Calculated properties

With r2SCAN meta-GGA, we obtain for neutral interstitial arsenic in Ag3AsO4 [P-1, triclinic] (32-atom host supercell) a theoretical widest gap near the Fermi level of 0.353 eV and a theoretical gap between filled and empty levels of 0.000 eV. Experiment gives undoped Ag3AsO4 (P-43n) a band gap of 1.6 eV (powder).